Calculated properties

## Hf2TiTe6 (No. 164)
rVV10 results
bulk modulus: 31 GPa

## BaMgGa3 (I-4m2)
MACE-MPA-0 (machine-learned potential) results
bulk modulus: 40 GPa

## Ag2CdSiS4 (Pmn21)
GGA-PBEsol results
bulk modulus: 66 GPa

## KSr2Ca3 (No. 123)
GGA-PBEsol results
bulk modulus: 12 GPa

## SnGe12Si3 (No. 156)
GFN1-xTB (tight binding) results
bulk modulus: 65 GPa

## MgPt5 (No. 65)
EAM (force field) results
bulk modulus: 226 GPa

## Mg2SnSiO6 (R3)
r²SCAN results
bulk modulus: 178 GPa

## B4As3P (No. 215)
PET-OMAD-S (machine-learned potential) results
bulk modulus: 141 GPa

## LuSbTe (I4/mmm)
GGA-PBEsol results
bulk modulus: 69 GPa

## Zr2RuAl3 (No. 166)
PET-OMAD-S (machine-learned potential) results
bulk modulus: 129 GPa

## Zr4GeSi (No. 97)
GGA-PBEsol results
bulk modulus: 132 GPa

## sulvanite-type Cu3VTe4
GGA-PBEsol results
bulk modulus: 35 GPa

## rhombohedral Bi (R-3m)
GGA-PBEsol results
bulk modulus: 39 GPa
experiment: bulk modulus = 34.2 GPa (at 4.2 K, from ultrasonic wave velocities, on a single crystal)

## MgLaCu2P2 (No. 164)
GGA-PBEsol results
bulk modulus: 93 GPa

## GaAl2B2Sb5 (No. 44)
GGA-PBEsol results
bulk modulus: 67 GPa

## Ta5Nb3AlGaGe2 (P1)
GGA-PBEsol results
bulk modulus: 199 GPa

## K2Lu4TaNbO12 (Cm)
GGA-PBEsol results
bulk modulus: 119 GPa

## La2CuAl3 (No. 156)
MACE-MPA-0 (machine-learned potential) results
bulk modulus: 52 GPa

## Sr2Ni3 (No. 164)
GGA-PBEsol results
bulk modulus: 40 GPa

## SiTe2 (No. 122)
GGA-PBEsol results
bulk modulus: 17 GPa

## HfSe2Br2 (No. 2)
PET-OMAD-S+D3(BJ) (machine-learned potential) results
bulk modulus: 31 GPa

## AlVO4 (Cmcm)
PET-OMAD-S (machine-learned potential) results
bulk modulus: 110 GPa

## AgHg2GaS4 (No. 121)
GGA-PBEsol results
bulk modulus: 66 GPa

## B2AsSb (P-4m2)
r²SCAN results
bulk modulus: 119 GPa